Pb$_{2}$ZrNbO$_{6}$ (R3m, rhombohedral) by rSCAN => energy of formation -2.4 eV/atom
V$_{4}$GaGe (P4/mmm, tetragonal), (001) biaxial strain, ε = -1% by mBEEF => calculated band gap 0.0 eV
V$_{3}$Cu (Pm-3n, cubic) by BEEF-vdW => calculated band gap 0.0 eV
CdIr$_{2}$Sn$_{2}$ (P-3m1, trigonal), (0001) biaxial strain, ε = +1% by HSE06 hybrid DFT => lowest optical phonon at the zone centre (negative if imaginary) 72.66 cm⁻¹
MnP-type PtGe (Pnma, orthorhombic), (100) biaxial strain, ε = +1.5% by DFT (PBEsol) => calculated band gap 0.0 eV; vs experiment: unstrained PtGe (Pnma): band gap = 0 eV (a metal, no gap)
Rb$_{2}$GeClBr$_{3}$ (Immm, orthorhombic) by DFT (PBEsol) => volume 34 Å³/atom
Rb$_{2}$NaIrCl$_{6}$ (I4/m, tetragonal) by HSE06 hybrid DFT => lowest optical phonon at the zone centre (negative if imaginary) 24.74 cm⁻¹
BaAuSn (Imm2, orthorhombic) by HSE06 hybrid DFT => calculated band gap 0.0 eV
K$_{2}$SrSiO$_{4}$ (I-42m, tetragonal) by AM05 (remark: doubtful: it includes the strain energy of another functional's geometry) => energy of formation -2.3 eV/atom
MgAgAs-type TiPtGe, ε = +2% along [001], all other strain components zero by HSE06 hybrid DFT => mean distance to the nearest neighbour 2.586 Å, shortest distance from Pt to its first shell of neighbours 2.586 Å, longest distance from Pt to its first shell of neighbours 2.586 Å
ordered CaHf$_{0.5}$Zr$_{0.5}$Sb$_{2}$ (P2/m, monoclinic) by r2SCAN meta-GGA (remark: without LO-TO splitting) => top optical phonon 201 cm-1
CuBC4N4 (P-43m), -4.5% uniaxial strain along [001] by MACE-MPA-0 (machine-learned potential) => volume 15 Å³/atom